Computed values

Compound & Symmetry & Case & Theory & Volume [Å³ per atom] & experiment \\
\hline
TiHfCN & P4/mmm & +1.6% uniaxial strain along [001] & GGA-PBEsol & 11.0 & - \\
tetragonal RuLaKO$_4$ & No. 107 & - & SevenNet-0 (machine-learned potential) & 14.2 & - \\
hexagonal WTaAs$_2$Cl$_2$ & No. 187 & 4 GPa & r2SCAN+D3(BJ) & 17.8 & - \\
GaAlN2 & P3m1 & +0.5% biaxial strain in the (0001) plane & r²SCAN & 11.2 & - \\
trigonal MoTaCN & No. 156 & - & PET-OMAD-S (machine-learned potential) & 10.5 & - \\
tetragonal ZnSnO$_2$ & No. 99 & 3 GPa & r2SCAN+rVV10 & 15.1 & - \\
orthorhombic Ni$_5$PtFeMn & No. 25 & - & PET-OMat-S (machine-learned potential) & 11.9 & - \\
cubic TaPb$_2$FeO$_6$ & No. 225 & - & GGA-PBEsol & 12.7 & - \\
tetragonal LaCuOSe (lanthanum copper oxyselenide) & No. 129 & biaxial ε$_∥$ = -1%, (110) plane & MACE-MPA-0 (machine-learned potential) & 18.2 & unstrained LaCuOSe (P4/nmm): volume 18.19 Å³/atom (diffraction) \\
rhombohedral Ni$_3$PSn$_2$Cl & No. 160 & -1% uniaxial strain parallel to [11-20] & GGA-PBE & 16.9 & - \\
trigonal HfWSSe$_3$ & No. 156 & - & rev-vdW-DF2 & 21.8 & - \\
monoclinic Cu$_5$MgO$_6$ & No. 8 & - & MACE-MPA-0 (machine-learned potential) & 11.7 & - \\
Sb2SeTe2 & R3m & - & PET-OMAD-S+D3(BJ) (machine-learned potential) & 27.8 & Sb2SeTe2 (R-3m): volume 30.32 Å³/atom (302 K, diffraction) \\
InAlN2 & P3m1 & +0.75% biaxial strain in the (0001) plane & r2SCAN+rVV10 & 13.0 & - \\
SiGe & Pmma & - & GFN1-xTB (tight binding) & 23.1 & - \\
orthorhombic Sn$_8$STe$_7$ & No. 47 & - & optB88-vdW & 32.8 & - \\
tetragonal HfAu$_4$S$_4$ & No. 121 & - & MACE-MPA-0 (machine-learned potential) & 23.0 & - \\
cubic AlRuLa$_2$O$_6$ & No. 225 & - & LDA & 11.1 & - \\
tetragonal Ni$_6$PtMn & No. 123 & 10 GPa & GGA-PBE & 11.2 & - \\
orthorhombic AgInO & No. 67 & - & PW91 & 18.9 & - \\
orthorhombic Na$_7$InO$_4$ & No. 65 & - & GGA-PBE & 17.9 & - \\
rhombohedral bismuth selenide & - & - & PBEsol+D3(BJ) & 27.4 & volume 28.38 Å³/atom (diffraction) \\
CuPt-ordered AlInP$_2$ & No. 160 & biaxial ε$_∥$ = -1.2%, (0001) plane & PET-MAD-S 1.6 (machine-learned potential) & 22.6 & - \\
LiZnSb & P4/nmm & +0.5% biaxial strain in the (100) plane & GGA-PBE & 21.1 & - \\